First-principles data

Q: What does MACE-MPA-0 (machine-learned potential) give for RhSn2 [Cmce]?
A: The volume is 21 A^3/atom.
As measured, RhSn2 (I4/mcm) has a volume of 19.37 Å³/atom (diffraction).

Q: What does r²SCAN give for YScN2 [P4/mmm] (periodic 1/1 multilayer)?
A: The bulk modulus B0 is 186 GPa.

Task: estimate the SevenNet-0 (machine-learned potential) result for Nb2ZrTiSi4 [Pm].
Answer: volume 16 A^3/atom

Task: estimate the GGA-PBEsol result for galena (lead sulfide).
Answer: polycrystalline longitudinal elastic wave velocity vl 3.675 km/s, transverse wave speed cT in a polycrystalline solid 2.070 km/s and θD^el 232.3 K
In the lab, it shows a longitudinal speed of sound of 4080 m/s, or 4.08 km/s (cubic, 298 K), a transverse speed of sound of 1910 m/s (NaCl type) and a Debye temperature of 227 K (200 K, calorimetric).

Q: What does GGA-PBEsol give for Rb2ZrI3Br3 [R-3m] (2 + 2 superlattice) (remark: doubtful)?
A: The effective mass of electrons is 1.16 m_e.

Task: estimate the HSE12s result for a nanosheet of Sb2S2Te (bilayer, one layer rotated by 180°, S directly above S).
Answer: calculated VBM–CBM gap 1.4 eV

Task: estimate the r²SCAN+D3(BJ) result for HfTiBr3Cl3 [P31m] (periodic 3/3 multilayer).
Answer: formation enthalpy -1.9 eV per atom

Q: What does OFR2 give for Y2AuPb [P21/m]?
A: The DOS near EF (about ±0.4 eV) is 0.768 states/eV per atom.

Q: What does HSE give for Mg2LiY [P4/mmm] (2 + 2 superlattice)?
A: The DOS near EF (about ±0.4 eV) is 0.543 states/eV per atom.

Q: What does GGA-PBEsol give for ErPS4 [I41/amd]?
A: The calculated VBM–CBM gap is 0.0 eV.

Task: estimate the rev-vdW-DF2 result for HfZrI4Cl2 [C2] (periodic 1/1 multilayer).
Answer: formation enthalpy -1.5 eV per atom

Task: estimate the r²SCAN result for titanium dioxide-II.
Answer: a-axis lattice constant 4.550 angstrom, b lattice parameter 5.515 angstrom, cell parameter along the c axis 4.909 angstrom, crystallographic density Dx 4.306 g/cm³, average nearest-neighbor distance ⟨dNN⟩ 1.880 angstrom and mean bond length at the Ti site for 6-fold coordination 1.973 angstrom
In the lab, TiO2 (Pbcn) shows a = 4.531, b = 5.501, c = 4.906 Å (powder, on the paper's own axes) and a density of 4350 kg/m³ (α-PbO2 type, theoretical density from unit cell).

Task: estimate the MACE-MPA-0 (machine-learned potential) result for NiPtAl4 [Pmmn] (periodic 2/2 multilayer).
Answer: bulk modulus B0 109 GPa

Q: What does r²SCAN give for Y2SnGe [Amm2] (periodic 1/1 multilayer)?
A: The calculated VBM–CBM gap is 0.0 eV.

Task: estimate the DFT-LDA result for V2CrAl [P42/mmc].
Answer: DOS near EF (about ±0.4 eV) 1.283 states/eV per atom

Task: estimate the GGA-PBEsol result for RbScSe2 [R3m].
Answer: hole effective mass (harmonic mean over directions) 0.448 m_e

Task: estimate the GGA-PBEsol result for VCr2 [Fd-3m].
Answer: volume 12 A^3/atom

Task: estimate the rev-vdW-DF2 result for a nanosheet of GeSb2Se4 (remark: doubtful: the gap is so narrow that the bands may be crossed or inverted).
Answer: calculated lowest direct bandgap 0.394 eV

Q: What does DFT-LDA give for a sheet of Ti2PSe2 (two layers, parallel, Se over Se)?
A: The DOS near EF (about ±0.2 eV) is 0.408 states/eV per atom.

Q: What does r²SCAN give for Ir3PtCoNi [Pm] (1 + 1 superlattice)?
A: The DOS near EF (about ±0.4 eV) is 1.098 states/eV per atom, the spin polarisation near the Fermi level is -21.54 % and the maximum local spin moment is 2.138 Bohr magnetons.

Task: estimate the WC result for CuGeAsTe [R3m].
Answer: DOS near EF (about ±0.4 eV) 0.306 states/eV per atom

Task: estimate the r²SCAN result for Hf2Ni3CuGa2 [P3m1].
Answer: volume 14 A^3/atom

Q: What does HSE give for SnSi3 [I-42d]?
A: The crystallographic density Dx is 3.635 g/cm³, the average nearest-neighbor distance ⟨dNN⟩ is 2.418 angstrom, the a-axis lattice constant is 5.717 angstrom, the cell parameter along the c axis is 11.35 angstrom and the mean bond length at the Sn site for 4-fold coordination is 2.586 angstrom.

Q: What does GGA-PBEsol give for delafossite copper gallium oxide?
A: The formation enthalpy is -1.4 eV per atom.